Simulation summary

| Formula | Theory | Calculated band gap [eV] | measured |
|---|---|---|---|
| chalcopyrite P2SnZn | HSE06 | 1.68 | band gap 1.6 eV (chalcopyrite) |